First-principles data

| compound | space group | system | theory | remark | result | experiment |
|---|---|---|---|---|---|---|
| cubic BAs | - | pressurized to 12 GPa | PET-OMAD-S (machine-learned potential) | without LO-TO splitting | maximum zone-center phonon frequency (no LO-TO splitting) 745 cm⁻¹ | BAs (zinc blende, F-43m) at ambient pressure: highest zone-centre phonon 698 cm⁻¹ (single crystal, 294 K, Raman spectroscopy) |
| wurtzite ZnO | No. 186 | - | PBEsol | - | lattice parameter a 3.231 Å; unit cell dimension c 5.216 Å; density 5.730 g/cm^3; average nearest-neighbor distance ⟨dNN⟩ 1.970 Å; d_min(Zn–first shell) 1.970 Å; maximum first-shell Zn–neighbour separation r_max 1.977 Å | a = 3.25, c = 5.206 Å (wurtzite, powder, biosynthesised at pH 12, crystallite size about 15 nm, X-ray diffraction), density 5.66 g/cm³ (300 K) |
| BeO | No. 136 | - | PBEsol | - | volume 7.1 Å³ per atom | volume 6.97 Å³/atom (diffraction) |
| WSi2C3 | P3m1 | - | r²SCAN+SOC | - | density of electronic states g(E) within roughly 0.2 eV on either side of the Fermi level 0.238 states/eV per atom | - |
| fluorite-type LaH2 | Fm-3m | +0.5% biaxial strain in the (001) plane | r2SCAN | - | volume 15.2 Å³ per atom | unstrained LaH2 (Fm-3m): volume 15.17 Å³/atom (diffraction) |
| Sn2CaSb2 | No. 164 | - | PBEsol | - | ΔHf -0.26 eV atom⁻¹ | - |
| MgZnO2 | R-3m | +0.8% uniaxial strain along [1-100] | PBEsol on HSE06 bands + spin-orbit coupling | - | electron mobility (directional average, 300 K) 231.8 cm²/(V s); electron mobility along the stress direction at 300 K 217.7 cm²/(V s); electron mobility μe at 300 K averaged over directions normal to the stress axis 238.8 cm²/(V s) | - |
| Co2RhTa | No. 123 | - | r2SCAN | - | density of electronic states g(E) within roughly 0.2 eV on either side of the Fermi level 0.642 states/eV per atom; ⟨vF⟩ 3.569 10⁵ m/s; GH 154.3 GPa; E_Hill 389.7 GPa; C11 431.8 GPa; C12 213.2 GPa | - |